Simulation summary

Task: estimate the PBEsol result for V2NbN3 [P-3m1].
Answer: volume 9.1 A^3/atom

Q: What does SevenNet-l3i5 (machine-learned potential) give for Pr3GaC [Pm-3m]?
A: The volume is 27.0 A^3/atom.

Task: estimate the PBE result for LaNi3Ga2 [P-62m].
Answer: volume 16.1 A^3/atom

Q: What does r²SCAN give for ScAl2BN4 [Cm] (under 6 GPa)?
A: The volume is 8.9 A^3/atom.

Task: estimate the PBE+D4 result for CdSiN2 [R3m].
Answer: volume 12.3 A^3/atom

Task: estimate the PBEsol result for zinc-blende GaBi [F-43m].
Answer: volume 31.7 A^3/atom

Q: What does PBEsol give for Na5Cl4Br [R-3m] (-0.75% (0001) biaxial strain)?
A: The volume is 22.5 A^3/atom.

Q: What does PET-MAD-S 1.6 (machine-learned potential) give for InGa2AlSe6 [R3]?
A: The volume is 22.3 A^3/atom.

Q: What does PBEsol give for CuInPCl [P2/m] (under 3 GPa)?
A: The volume is 18.3 A^3/atom.

Q: What does LDA give for Co2RuSi6 [P-3m1]?
A: The volume is 13.0 A^3/atom.

Q: What does SevenNet-0 (machine-learned potential) give for Cd3F2Br4 [I4/mmm] (+1.6% (001) biaxial strain)?
A: The volume is 32.3 A^3/atom.

Task: estimate the PET-MAD-S 1.6+D3(BJ) (machine-learned potential) result for paraelectric LiNbO3 (under 10 GPa).
Answer: volume 9.9 A^3/atom
In the lab, LiNbO3 (R-3c) at ambient pressure shows a volume of 10.29 Å³/atom (diffraction).

Q: What does PBEsol give for B11 ZrAg?
A: The volume is 19.4 A^3/atom.
As measured, ZrAg (P4/nmm) has a volume of 19.85 Å³/atom (diffraction).

Q: What does PBEsol give for GeSi2C2Sn [P3m1] (under uniaxial strain of +0.8% in the [11-20] direction)?
A: The volume is 15.4 A^3/atom.

Task: estimate the PBE result for Li5Bi [R32].
Answer: volume 19.8 A^3/atom

Q: What does rigid-ion Morse (force field) give for SnGeSi2O8 [Pm] (+1.6% uniaxial strain along [001])?
A: The volume is 9.5 A^3/atom.

Q: What does PBE give for LaY3Al8 [C2/m]?
A: The volume is 20.9 A^3/atom.

Q: What does PBE+U give for Eu6Pd7Al16 [Fm-3m]?
A: The volume is 19.2 A^3/atom.

Task: estimate the r²SCAN result for half-Heusler NbCoSn (+0.75% (001) biaxial strain).
Answer: volume 17.6 A^3/atom
As measured, unstrained NbCoSn (F-43m) has a volume of 17.57 Å³/atom (diffraction).

Q: What does r²SCAN give for In2AlP2As [P3m1]?
A: The volume is 24.7 A^3/atom.

Task: estimate the GFN1-xTB (tight binding) result for Ti3C2 MXene [P63/mmc] (under 8 GPa).
Answer: volume 11.8 A^3/atom

Q: What does PBE give for CuAl3 [Pm-3m]?
A: The volume is 15.2 A^3/atom.

Task: estimate the MACE-MPA-0+D3(BJ) (machine-learned potential) result for In2SeS [P-6m2] (P-6m2 chemical order, 0% hetero-pairs).
Answer: volume 28.8 A^3/atom

Task: estimate the PBE+U result for Li2Mn6HgO12 [P-3].
Answer: volume 10.4 A^3/atom